- tetragonal TaMnPd₆ [P4/mmm, No. 123], P = 10 GPa: PBEsol cell parameter a 3.833 Å, c 7.647 Å, ρ 12.92 g/cm3, average nearest-neighbor distance 2.701 Å
- orthorhombic Sr₄Pd₈Bi₃Sb [Fmm2, No. 42], -1.5% (010) biaxial strain: HSE06 volume 24 Å³/atom
- trigonal Pd₂AuTe₆ [P3̄1c, No. 163]: HSE06 calculated band gap 0.0 eV
- Y4SnBiS2 [P2/m]: WC calculated band gap 0.0 eV
- rhombohedral Fe₄CoSn₂ [R3̄m, No. 166], P = 3 GPa: r²SCAN change in cell volume -2.090 %
- tetragonal TiW₂Ge₂ [P4/mbm, No. 127]: PET-MAD-S 1.6 (machine-learned potential) (remark: without LO-TO splitting) highest phonon wavenumber at q = 0 (without LO–TO splitting) 298 cm^-1
- monoclinic MgGeO₃ [P2₁/m, No. 11], P = 3 GPa: PET-MAD-S 1.6+D3(BJ) (machine-learned potential) volume 11 Å³/atom; vs expt.: MgGeO3 (C2/c) at ambient pressure: volume = 10.88 Å³/atom (293 K, diffraction)
- rhombohedral NiPt₂Cu₄ [R3m, No. 160]: SevenNet-0 (machine-learned potential) heat of formation 0.0 eV atom⁻¹
- orthorhombic B₄BiAsSb₂ [Amm2, No. 38], +0.8% (001) biaxial strain: PET-OMat-S (machine-learned potential) strain energy per atom 1.395 meV atom⁻¹, direction-averaged in-plane stress σip (positive for tension) 1.546 GPa
- gamma-TiAl [P4/mmm, No. 123], +0.75% strain applied along the [110] axis: EAM (force field) (remark: without LO-TO splitting) highest phonon wavenumber at q = 0 (without LO–TO splitting) 288 cm^-1
- orthorhombic Sr₃SiO [Imma, No. 74], under biaxial strain of +1% in the (100) plane, other dimensions fixed: GLLB-SC calculated band gap 1.0 eV; vs expt.: Sr3SiO (Pnma): optical gap = 0.84 eV (from a Tauc plot for a direct gap, at room temperature, by diffuse reflectance, on a pressed powder)
- rhombohedral Pd₃Ni₃Ag₂AuSn₆ [R3, No. 146]: HSEsol calculated band gap 0.0 eV
- Fe2Pt [P-3m1]: WC net magnetization 2.0 Bohr magnetons per atom
- monoclinic Ti₂Si₂O₇ [C2/m, No. 12], +0.75% strain applied along the [010] axis: vdW-DF DOS near EF (about ±0.4 eV) 0.428 states/eV per atom, degree of spin polarisation around EF 86.10 %, maximum spin magnetic moment on a single atom 0.901 Bohr magnetons
- tetragonal Nb₅MnIr₄ [P4/mmm, No. 123]: LDA (remark: doubtful: it includes the strain energy of another functional's geometry) heat of formation -0.4 eV atom⁻¹
- Mg3Lu4Ga [P4/mmm]: r²SCAN-L volume 24 Å³/atom
- trigonal TiMoReS₆ [P3m1, No. 156], lattice fixed to that of TiMoReSe₆: PBEsol+SOC (remark: doubtful) DOS near EF (about ±0.2 eV) 0.474 states/eV per atom, maximum spin magnetic moment on a single atom 0.036 Bohr magnetons
- IrPd4Zn5 [P4/mmm]: PET-MAD-S 1.6 (machine-learned potential) (remark: without LO-TO splitting) highest phonon wavenumber at q = 0 (without LO–TO splitting) 212 cm^-1
- PuF3 [P63/mmc]: PBEsol volume 13 Å³/atom
- triclinic C₁₀H₈Br₂Cl₂N₂Pt [P1̄, No. 2]: rVV10 calculated minimum direct band gap 1.925 eV
- triclinic C₁₀H₁₀Cl₂ZnN₆O₂ [P1̄, No. 2]: rVV10 heat of formation -0.3 eV atom⁻¹
- tetragonal SiO₂ [I4₁/amd, No. 141], starting from the I41/amd structure: HSE06 (remark: doubtful: it includes the strain energy of another functional's geometry) heat of formation -2.9 eV atom⁻¹; vs expt.: SiO2 (α quartz, P3121): formation enthalpy = -910 kJ/mol (298 K)
- tetragonal PtPd₅As [P4/mmm, No. 123]: MACE-MPA-0 (machine-learned potential) lowest Γ-point phonon frequency excluding acoustic modes (imaginary reported as negative) 80.11 cm^-1
- tetragonal ZrNi₂Si₂ [I4/mmm, No. 139], +2.25% [100]/[001] shear strain: HSE06 calculated band gap 0.0 eV
- monoclinic C₆H₂F₄ [P2₁/c, No. 14], P = 2 GPa: DD-RSH-CAM calculated minimum direct band gap 7.435 eV
- rhombohedral Zr₂OsCo [R3̄m, No. 166], +1.5% (110) biaxial strain: PBEsol (remark: not the ground state) DOS near EF (about ±0.4 eV) 0.661 states/eV per atom, maximum spin magnetic moment on a single atom 0.907 Bohr magnetons, strain energy per atom 5.945 meV atom⁻¹, direction-averaged in-plane stress σip (positive for tension) 3.778 GPa
- orthorhombic Al₄N₂PAs [Pmm2, No. 25]: SG4 calculated band gap 0.0 eV
- triclinic C₂₀H₁₇N₃O₃ [P1, No. 1], P = 4 GPa: rVV10 (remark: doubtful: the cell isn't fully relaxed) conduction-band effective mass 5.46 m₀
- tetragonal LaY₂O₄I [P4/mmm, No. 123]: r²SCAN (remark: doubtful) harmonic mean of the directional hole effective masses 1.477 m₀
- K4AuCuAsP [Cm]: N12 calculated band gap 1.2 eV
- pyrite-type LiO₂, P = 5 GPa: r²SCAN calculated band gap 0.0 eV
- InVO₄-III, P = 5 GPa: r²SCAN calculated minimum direct band gap 3.559 eV